RbAgC2 (space group P-6m2) | DD-RSH-CAM with spin-orbit coupling | calculated DD-RSH-CAM minimum direct gap minus fundamental gap: 0.00 eV
Li-Sc-Ga compound LiSc2Ga (space group Fm-3m) | r²SCAN | volume: 19.1 Å³ per atom
Y-Mg compound Y5Mg3 (space group P4/mmm) | GGA-PBE | crystal density: 3.72 g/cm³ | energy of cohesion: 3.25 eV per atom | density of states at the Fermi level: 1.44 per eV per atom
KNbF6 (space group P42/mcm) | GGA-PBE | volume: 18.1 Å³ per atom [measured: KNbF6 (P-4c2): volume 16.85 Å³/atom (diffraction)]